LDA gives orthorhombic Zn2MgSe2Te (space group Imm2, #44) (remark: doubtful: it includes the strain energy of another functional's geometry) a formation energy of -0.7 eV/atom.

PBE0+SOC predicts that In3GaTe2Se2 (space group R3m) has a calculated smallest direct gap of 0.939 eV.

r²SCAN gives orthorhombic In2GaZnAu4Ca2 (space group C222, #21) (same cell size and shape as Ba2Au4ZnGaIn2) a lowest optical phonon at the zone centre (negative if imaginary) of 25.39 cm⁻¹.

PET-MAD-S 1.6 (machine-learned potential) gives HfTaMo4 (space group Cmmm) a bulk modulus of 176 GPa.

HSE predicts that rhombohedral B2PSb (space group R3m, #160) (uniaxial strain ε = +1% along [11-20]) has a calculated smallest direct gap of 1.632 eV.

GGA-PBEsol gives calcium ferrite-type strontium indium oxide (under biaxial strain of -3% in the (010) plane, other dimensions fixed) a lowest optical phonon at the zone centre (negative if imaginary) of 76.30 cm⁻¹, a mean electronic relative permittivity of 4.589 and a long-wavelength refractive index (mean over directions) of 2.142.

GGA-PBEsol gives AgPt3 (space group Pmmm) a volume of 15 Å³/atom. When AgPt3 (Pm-3m) is measured, the volume is 14.83 Å³/atom (diffraction).

r²SCAN gives tetragonal Fe2ErSi2 (space group I4/mmm, #139) (remark: doubtful: the cell isn't fully relaxed) a volume of 15 Å³/atom.

GGA-PBEsol gives hexagonal ordered Si0.5Ge0.5 (space group P-6m2, #187) a volume of 21 Å³/atom.

rMS-RPBEl predicts that trigonal Ga3InP2Sb2 (space group P3m1, #156) has a calculated band gap of 0.0 eV.

r2SCANh predicts that tetragonal CuSrTeF (space group P4/nmm, #129) (uniaxial strain ε = -2.4% along [100]) has a calculated smallest direct gap of 2.462 eV.

r²SCAN predicts that tetragonal ordered Cs0.5K1.5S (space group P-4m2, #115) has a formation energy of -1.2 eV/atom.

HSE predicts that hexagonal Ni5Cr (space group P-62m, #189) has a calculated band gap of 0.0 eV.

HSE06+D3 gives HfPtSSe3 (space group P3m1) (+4.5% biaxial strain in the (0001) plane) a strain normal to the (0001) plane of -4.200 %.

r²SCAN predicts that Mn2Cd2SSe3 (space group R3m) (remark: not the ground state) has a density of states within about 0.2 eV of the Fermi level of 0.067 states/eV per atom, a spin polarisation near the Fermi level of 97.89 % and a largest spin moment on one atom of 4.593 μB.

PET-OMat-S (machine-learned potential) predicts that SrAg2P (space group I-4m2) has an elastic constant C44 of 10.27 GPa, a Poisson's ratio (Hill average) of 0.344, a longitudinal speed of sound in a polycrystal of 3.691 km/s, a transverse speed of sound in a polycrystal of 1.798 km/s and an elastic Debye temperature of 207.4 K.

GGA-PBEsol predicts that tetragonal rutile tin(IV) oxide ([100], [001] shear strain component = +3%) has a calculated band gap of 0.8 eV. Experiment gives unstrained SnO2 (rutile, P42/mnm) a band gap of 3.5 eV.

r²SCAN predicts that tetragonal Mn3Al2Hf (space group P4/mmm, #123) ([100], [001] shear strain component = +1.8%) has a calculated band gap of 0.0 eV.

HSE predicts that hexagonal CdSrSi (space group P63/mmc, #194) (same cell size and shape as SrAgSi) has a density of states within about 0.2 eV of the Fermi level of 0.234 states/eV per atom.

r²SCAN gives tetragonal PdCoP (space group P4/nmm, #129) a formation energy of -0.6 eV/atom.

r²SCAN gives RbKAuAs (space group Ama2) a lowest optical phonon at the zone centre (negative if imaginary) of 42.21 cm⁻¹.

GGA-PBEsol predicts that orthorhombic TiCdAg2S2Te2 (space group Fmm2, #42) has a volume of 26 Å³/atom.

r²SCAN predicts that monoclinic La4S4TeSe (space group C2/m, #12) has a highest zone-centre vibration of the computed cell of 289.4 cm⁻¹.

GAM predicts that RhPt3Zn4 (space group P4/mmm) has a density of states within about 0.2 eV of the Fermi level of 0.224 states/eV per atom.